Calculated properties

Within DFT (r2SCAN), TiNbSi2As2 in P4mm is found to have a formation energy from the elements of -0.67 eV atom⁻¹.
Within GLLB-SC, orthorhombic CdP$_{2}$ (at 4 GPa) is found to have a directionally averaged hole effective mass (harmonic mean) of 0.570 m₀.
Li$_{4}$SiGeS$_{6}$ in Cm (+3% biaxial strain in the (001) plane) was studied in hybrid DFT (HSE06), where its calculated band-gap energy equals 2.45 eV.
Within DFT (r2SCAN), delafossite AgAlO2 in R-3m (+0.75% uniaxial strain along [11-20]) (remark: doubtful) is found to have a directionally averaged hole effective mass (harmonic mean) of 1.164 m₀.
SnTiSe$_{4}$ in P-42c (at 3 GPa) was studied in hybrid DFT (HSE06) (remark: doubtful), where its calculated band-gap energy equals 0.29 eV.
Au$_{4}$InSb$_{3}$ in Cmmm was studied in MACE-MPA-0 (machine-learned potential), where its atomic volume equals 23.9 A^3/atom.
CsNpAgS3 in Cmcm was studied in DFT (r2SCAN), where its net magnetic moment μ equals 0.50 Bohr magnetons per atom.
WCrNi$_{6}$ in Pmm2 was studied in DFT-PBEsol, where its net magnetic moment μ equals 0.00 Bohr magnetons per atom.
Within BEEF-vdW, In2TeSe in P-3m1 is found to have a formation energy from the elements of -0.42 eV atom⁻¹.
Sr$_{3}$AsClBr$_{2}$ in P4/mmm (+1% biaxial strain in the (001) plane, other dimensions held) was studied in DFT-PBEsol, where its directionally averaged hole effective mass (harmonic mean) equals 0.355 m₀, its strain energy E$_{s}$ equals 1.863 meV/atom and its mean in-plane stress σ$_{∥}$ (positive = tensile) equals 0.852 GPa.
Hf$_{2}$Pt$_{3}$ in Cmcm was studied in DFT (r2SCAN), where its near-Fermi-level density of states (DOS, window half-width ≈ 0.2 eV) equals 0.434 states/eV per atom.
Within DFT-PBEsol, MnFe$_{6}$Pd in Pmm2 is found to have a net magnetic moment μ of 2.08 Bohr magnetons per atom.
NbSi$_{2}$C$_{3}$ in P3m1 (at 9 GPa) was studied in DFT-PBEsol, where its atomic volume equals 11.0 A^3/atom.
Within DFT (LDA), MnPtCu$_{2}$ in P4/mmm (at 5 GPa) is found to have a near-Fermi-level density of states (DOS, window half-width ≈ 0.2 eV) of 0.479 states/eV per atom, a mean Fermi velocity ⟨v$_{F}$⟩ of 4.141 10⁵ m/s, a spin polarization around the Fermi energy of -33.23 %, a maximum atom-resolved spin moment of 3.651 Bohr magnetons, a magnetocrystalline anisotropy energy E$_{MCA}$ (positive favors an easy axis) of -0.280 meV/atom and a volumetric magnetocrystalline anisotropy K$_{mc}$ (positive for easy axis, negative for easy plane) of -3.688 MJ/m³.
GeTiSe$_{3}$ in R-3 (at 4.5 GPa) was studied in r²SCAN+D3(BJ), where its a-axis lattice constant equals 6.249 Å, its c equals 18.32 Å, its ρ$_{calc}$ equals 5.748 g cm⁻³, its mean nearest-neighbor separation equals 2.399 Å, its min. Ti–1NN distance equals 2.582 Å and its longest Ti–neighbour distance in the first coordination sphere equals 2.587 Å.
Within DFT (r2SCAN), Ba$_{3}$MgFe$_{2}$O$_{9}$ in P-3m1 (remark: doubtful) is found to have a directionally averaged hole effective mass (harmonic mean) of 1.404 m₀.
Within DFT (r2SCAN), YZn$_{2}$Tl in Cmcm is found to have a ρ$_{calc}$ of 8.562 g cm⁻³, a mean nearest-neighbor separation of 2.701 Å, an a-axis lattice constant of 4.561 Å, a unit cell dimension b of 10.75 Å, a c of 6.709 Å and a mean distance d$_{avg}$ of the 11 nearest atoms from the Tl site of 3.065 Å.
C11H12FIN4O3 in P1 (at 1 GPa) was studied in DFT (LDA), where its calculated band-gap energy equals 2.75 eV.
In the lab, GaS (P63/mmc) at ambient pressure shows a volume of 21.57 Å³/atom (diffraction). β-GaS (at 4 GPa) was studied in r²SCAN+D3(BJ), where its atomic volume equals 19.6 A^3/atom.
In$_{2}$Tl$_{2}$Al$_{3}$As$_{7}$ in R3m (on the lattice of In2Tl2Al3Sb7) was studied in DFT (r2SCAN), where its calculated band-gap energy equals 0.00 eV.
Within DFT (LDA), ordered Hf$_{0.5}$Zr$_{0.5}$N in P-6m2 (remark: doubtful) is found to have a mean Fermi velocity ⟨v$_{F}$⟩ of 4.744 10⁵ m/s.
La3MnFeSb3O14 in R-3m was studied in PET-OMat-S (machine-learned potential), where its atomic volume equals 13.7 A^3/atom.
RbCrVCl$_{6}$ in P-31c (+1.5% biaxial strain in the (0001) plane) was studied in r²SCANh, where its calculated band-gap energy equals 1.59 eV.
Within r²SCANh, elpasolite Cs$_{2}$KGaF$_{6}$ (+3% uniaxial strain along [001]) is found to have a calculated band-gap energy of 8.09 eV.
Within DFT (r2SCAN), WCuAl in Imma (remark: doubtful: two programs disagree under PBEsol) is found to have a near-Fermi-level density of states (DOS, window half-width ≈ 0.2 eV) of 0.297 states/eV per atom.
Within hybrid DFT (HSE06), ordered Hf$_{2.5}$Ti$_{1.5}$W$_{3}$ in Pm is found to have a near-Fermi-level density of states (DOS, window half-width ≈ 0.4 eV) of 0.856 states/eV per atom.
Within MS-PBEl, Ti2NbCo6Ni3 in R3m is found to have a near-Fermi-level density of states (DOS, window half-width ≈ 0.4 eV) of 0.865 states/eV per atom.
Within DFT-PBEsol, Al4As3Sb in I212121 (remark: doubtful) is found to have an ε$_{∞}$ (isotropic average) of 10.40 and a polarization-averaged long-wavelength refractive index of 3.225.
Within DFT-PBEsol, Ti$_{3}$Si$_{2}$GeN$_{8}$ in Cm (at 10 GPa) is found to have a m$_{e}$* of 0.81 m₀.
HgO in P3$_{2}$21 (+0.75% biaxial strain in the (10-10) plane) was studied in r²SCAN-L, where its m$_{e}$* equals 1.78 m₀.
Within PBEsol+DMFT, Mn$_{3}$N in P6$_{3}$22 (-1.6% biaxial strain in the (10-10) plane) is found to have a calculated band-gap energy of 0.00 eV.
Within hybrid DFT (HSE06), Rb$_{2}$PbSb$_{2}$ in Ibam is found to have a ρ$_{calc}$ of 4.528 g cm⁻³, a mean nearest-neighbor separation of 3.262 Å, an a-axis lattice constant of 7.874 Å, a unit cell dimension b of 15.02 Å, a c of 7.711 Å and a mean distance d$_{avg}$ of the 4 nearest atoms from the Pb site of 2.919 Å.